Simulation summary

When hexagonal LaCl₃ (space group P6₃/m) is calculated with PBE0, the calculated VBM–CBM gap is 6.44 eV. In experiments on it, the band gap is 7.0 eV.

When GaAlAsSb (space group P3m1) (-1.5% equibiaxial strain in (0001)) is calculated with DFT (PBE), the strain energy Es is 4.789 meV per atom and the average in-plane stress (tensile positive) is -1.885 GPa.

We ran DFT (PBEsol) on Ge₂Ga₂Te₅ (space group P3̄m1) (-1.5% equibiaxial strain in (0001)) (remark: doubtful) and found that its D(E) averaged from about 0.2 eV below to about 0.2 eV above EF is 0.392 states/eV per atom.

When Cd₄BeTe₅ (space group R3m) is calculated with DFT (PBEsol), the ΔHf is -0.32 eV/atom.

We ran PBE+U on Cu2O (space group Pn-3m) and found that its volume is 13.1 A^3/atom. In the lab, it shows a volume of 12.96 Å³/atom (diffraction).

We ran SevenNet-l3i5+D3(BJ) (machine-learned potential) on K2Na2OI2 (space group I4/mmm) (at 1 GPa) and found that its volume is 28.8 A^3/atom.

We ran r2SCAN meta-GGA on cubic double perovskite Sr₂MnWO₆ and found that its volume is 13.0 A^3/atom. As measured, Sr2MnWO6 (P21/c) has a volume of 12.92 Å³/atom (diffraction).

When HfMoN₂ (space group Pmmn) (fixed HfZrN₂ cell) is calculated with r2SCAN meta-GGA, the calculated VBM–CBM gap is 0.00 eV.

We ran PET-OMat-S (machine-learned potential) on Co2Ge (space group Pnma) (+1% biaxial strain in the (010) plane) and found that its strain energy Es is 1.988 meV per atom and its average in-plane stress (tensile positive) is 2.723 GPa.

When La₂YAlO₆ (space group P3m1) is calculated with DFT (PBE), the electron effective mass is 0.61 m₀.

We ran DFT (PBE) on Ge3Si3N8 (space group R-3m) (+0.5% biaxial strain in the (0001) plane) and found that its electron effective mass is 0.33 m₀.

We ran DFT (PBEsol) on a sheet of HfSn2SSe5 and found that its a-axis length is 3.743 Å, its b is 19.66 Å, its mean nearest-neighbor separation is 2.640 Å, its thickness excluding van der Waals radii is 3.279 Å, its minimum first-shell distance around S is 2.503 Å and its longest center-to-vertex distance in the S coordination polyhedron is 2.713 Å.